We ran rev-vdW-DF2 on Nb substituting for W in WTaTe4 (P-6m2) (1 in 4) and found that its substitutional energy is -1.21 eV.
In the lab, SnS2 (P63mc) shows a = 3.65, c = 11.8 Å (berndtite-4H). When 4H-SnS$_{2}$ (P6$_{3}$mc) is calculated with PBE+D3(BJ), the lattice constant a is 3.668 Å and the unit cell dimension c is 11.63 Å.
We ran PBE on a (11$\bar{2}$0) slab of AgCuAl$_{3}$ (P3m1) (6.4 Å film) and found that its calculated band gap is 0.00 eV.
As measured, undoped NaSnP (P63mc) has a band gap of 0.95 eV (powder, diffuse reflectance). We ran LDA on Sn$_{i}^{0}$ in NaSnP (P6$_{3}$mc) (24-atom cell) and found that its calculated width of the largest electronic gap close to E$_{F}$ is 0.224 eV and its calculated occupied-unoccupied gap is 0.224 eV.
When V$_{N}^{0}$ (next to 4 Hf and 2 Ti) in HfTi$_{2}$N$_{3}$ (I4/mmm) (30-atom cell) is calculated with r²SCAN, the density of states N(E) averaged over approximately E$_{F}$ ± 0.4 eV is 0.389 states/eV per atom.
We ran PBEsol on V$_{Al}^{0}$ (site 5 of 5) in WMoAl$_{10}$ (P312) (36-atom cell, from the pure elements) and found that its formation energy is 2.17 eV.
We ran LDA on Cu$_{Co}$ (next to 2 Co, 2 Fe, 2 Mn and 6 Ni) in MnFeCo$_{2}$Ni$_{4}$ (Pmm2) (25% Cu) and found that its density of states N(E) averaged over approximately E$_{F}$ ± 0.4 eV is 1.076 states/eV per atom, its spin polarisation near the Fermi level is -5.89 %, its total magnetic moment per cell is 19.07 Bohr magnetons and its maximum atom-resolved spin moment is 2.908 Bohr magnetons.
We ran RPBE on a (010) film of NbMn (about 11 Å thick ({110} on the underlying cubic axes), with V for the outermost Mn) and found that its density of states N(E) averaged over approximately E$_{F}$ ± 0.2 eV is 1.093 states/eV per atom, its spin polarisation near the Fermi level is 20.20 % and its maximum atom-resolved spin moment is 2.059 Bohr magnetons.
Experimentally, SnSb2Te4 (R-3m) has a = 4.304, c = 41.739 Å (trigonal layered R-3m, 300 K, hexagonal setting, powder X-ray diffraction) and a density of 6.493 g/cm³ (trigonal, calculated from lattice parameters). We ran rev-vdW-DF2 on SnSb$_{2}$Te$_{4}$ (R$\bar{3}$m) and found that its lattice constant a is 4.370 Å, its unit cell dimension c is 41.44 Å, its mass density is 6.343 g/cm3, its mean distance to the closest neighbouring atom is 3.084 Å and its mean interlayer distance is 13.81 Å.
When PtSSe (P21/m) is calculated with PBE+D3(BJ), the lattice constant a is 4.744 Å, the b is 3.679 Å, the unit cell dimension c is 6.366 Å, the mass density is 9.151 g/cm3, the mean distance to the closest neighbouring atom is 2.437 Å and the β (conventional cell) is 90.25 °.
We ran SevenNet-l3i5 (machine-learned potential) on SnSiO$_{4}$ (C222$_{1}$) and found that its cell volume per atom is 17.5 Å3/atom.
We ran PBE on Sb$_{Ge}$ (next to 4 Si) in SnSi$_{2}$Ge$_{3}$ (P3m1) (1 in 12) and found that its lattice constant a is 4.143 Å, its unit cell dimension c is 10.13 Å, its mean dopant–neighbour distance over the 4 closest atoms is 2.660 Å and its change in average atomic volume is 2.598 %.
Experimentally, Bi2Se3 (tetradymite-type layered, R-3m) has an optical gap of 0.58 eV (few layers, film, 4 layers, optical absorption). When a sheet of rhombohedral Bi2Se3 (R-3m) (2 layers) is calculated with vdW-DF, the calculated direct band gap is 0.641 eV.
When V$_{S}^{0}$ in a sheet of Ge$_{2}$SSe (36-atom cell) is calculated with PBEsol, the CBM depth below vacuum is 3.85 eV.
When Hf$_{2}$TiN$_{3}$ (R32) is calculated with SevenNet-0 (machine-learned potential), the cell volume per atom is 11.3 Å3/atom.
We ran PBE+D3 on InGaAlN3 (P3m1) and found that its m$_{e}$* is 0.13 m_0.
When Zn$_{4}$Sn$_{2}$SiGeN$_{8}$ (P1) is calculated with PBE, the cell volume per atom is 12.5 Å3/atom.
When MgZnIn$_{4}$S$_{8}$ (F$\bar{4}$3m) is calculated with rSCAN, the calculated band gap is 1.84 eV.
We ran revPBE on B substituting for C in TaNbC2 (R-3m) (1 in 14) and found that its density of states N(E) averaged over approximately E$_{F}$ ± 0.4 eV is 0.327 states/eV per atom.
We ran MACE-MPA-0+D3(BJ) (machine-learned potential) on Sb$_{Si}$ (site 1 of 2) in GeSi$_{2}$N$_{4}$ (Cc) (1 in 8) and found that its substitutional energy is 4.67 eV.
When Sn$_{Ga}$ (site 1 of 3) in Ga$_{3}$AlSb$_{4}$ (R3m) (1 in 12) is calculated with SevenNet-l3i5+D3(BJ) (machine-learned potential), the substitutional energy is 0.52 eV.
We ran PBEsol on CoAl (R$\bar{3}$m) and found that its cell volume per atom is 12.0 Å3/atom.
When the (010) surface of BiSeCl (Pnma) (8.3 Å film) is calculated with MS2, the CBM depth below vacuum is 3.83 eV.
When a (11$\bar{2}$0) slab of CdZnS$_{2}$ (P3m1) (7.9 Å film) is calculated with PBE, the valence band maximum below the vacuum level is 6.12 eV.